lutetium monotelluride (LuTe) in P6_3/mmc, no. 194 by PET-MAD-S 1.6 (machine-learned potential) (remark: doubtful: it relaxed to a cell whose proportions differ from the given one's by over 8%) -> mean atomic volume 27.7 A^3/atom; vs measured: LuTe (Fm-3m): volume 26.48 Å³/atom (diffraction)
MoSeTe in P-6m2, no. 187, (0001)-plane biaxial strain: -2.25% by PBE+D3(BJ) -> mean atomic volume 21.1 A^3/atom
cubic strontium stannate in Pm-3m, no. 221 by r2SCAN meta-GGA -> mean atomic volume 13.4 A^3/atom; vs measured: SrSnO3 (Pnma): volume 13.07 Å³/atom (diffraction)
Rh2Ni3Al10 in P4/mmm, no. 123, (001)-plane biaxial strain: +4.5% by DFT (PBE) -> mean atomic volume 17.2 A^3/atom
Hf3GeO8 in Pmm2, no. 25 by DFT (PBEsol) -> mean atomic volume 10.7 A^3/atom
AuAg12In3 in Pmmm, no. 47, ε_[010] = +0.8%, uniaxial by r2SCAN meta-GGA -> mean atomic volume 18.2 A^3/atom
MoReTe4 in C2/m, no. 12, ε_[010] = +2.4%, uniaxial by rev-vdW-DF2 -> mean atomic volume 25.4 A^3/atom
TiMo in Pm-3m, no. 221 by DFT (PBE) -> mean atomic volume 15.9 A^3/atom
CaMg2Bi2 in P-3m1, +1% uniaxial strain along [1-100] by PET-OMat-S (machine-learned potential) -> mean atomic volume 31.0 A^3/atom; vs measured: unstrained CaMg2Bi2 (P-3m1): volume 29.57 Å³/atom (173 K, diffraction)
InGaAlP3 in Cm, no. 8 by SevenNet-0 (machine-learned potential) -> mean atomic volume 22.5 A^3/atom
Sb4GaAlAs6 in P3m1, no. 156 by r2SCAN meta-GGA (remark: doubtful: it relaxed to a cell whose proportions differ from the given one's by over 8%) -> mean atomic volume 32.4 A^3/atom
cuprite copper(I) oxide by AM05 -> mean atomic volume 12.7 A^3/atom; vs measured: volume 12.97 Å³/atom (diffraction)